ordered CuGa0.5Al0.5Te2 (I-4) by r2SCAN+rVV10 → mean atomic volume 27 A^3/atom
PdP4F12 (I-43m) by r2SCAN+rVV10 → mean atomic volume 15 A^3/atom
ZrRh2Cd (Fm-3m) by DFT (r2SCAN) → mean atomic volume 17 A^3/atom
NdCa2SbO6 (P2_1/c) by DFT (r2SCAN) → mean atomic volume 14 A^3/atom
CaCu (Cmcm) by DFT (r2SCAN) → mean atomic volume 24 A^3/atom
MnSi35C36 (P3m1) by DFT (r2SCAN) → mean atomic volume 10 A^3/atom
Nd2W3O12 (neodymium tungstate) (C2/c) by DFT (r2SCAN) → mean atomic volume 15 A^3/atom [observed: volume = 14.36 Å³/atom (293 K, diffraction)]
Ga3Ni13Ge6 (P3_121) by DFT (r2SCAN) → mean atomic volume 12 A^3/atom
Zn2CaAs2 (P-3m1) by r2SCANh → mean atomic volume 21 A^3/atom [observed: volume = 21.03 Å³/atom (diffraction)]
WLu2O6 (P2/c) by r2SCAN+U → mean atomic volume 12 A^3/atom [observed: volume = 11.96 Å³/atom (300 K, diffraction)]
Pt3NaB (P6/mmm) by DFT (r2SCAN) → mean atomic volume 15 A^3/atom [observed: volume = 14.67 Å³/atom (diffraction)]
CuB2O4 (copper metaborate) (I-42d) by DFT (r2SCAN) → mean atomic volume 9 A^3/atom [observed: volume = 8.82 Å³/atom (diffraction)]
NbSe7F48 (R-3) by DFT (r2SCAN) → mean atomic volume 14 A^3/atom
CuY16Se15S16 (P1) by DFT (r2SCAN) → mean atomic volume 24 A^3/atom
CuBa2O2Br (R-3m) by r2SCAN+rVV10 → mean atomic volume 26 A^3/atom [observed: volume = 25.94 Å³/atom (diffraction)]
MgAg2GeS4 (I-4) by DFT (r2SCAN) → mean atomic volume 22 A^3/atom